Simulation summary

Task: estimate the GGA-PBEsol result for the tungsten rhenium phosphide WReP2 in Pmm2, No. 25.
Answer: formation energy -0.3 eV per atom

Task: estimate the rSCAN result for SnGeSi4 in I-4m2, No. 119 (1/1 SL).
Answer: formation energy 0.1 eV per atom

Q: What does GGA-PBE give for BaSrTi2O6 in P4/mmm (1 + 1 superlattice)?
A: The mean electron effective mass is 0.58 electron masses.

Q: What does GW (G0W0@PBE) give for 3R-MoSSe?
A: The calculated band gap is 1.0 eV.
In the lab, MoSSe (P3m1) shows an optical gap of 1.78 eV (film, 1 layer, 0 K, photoluminescence of the neutral exciton).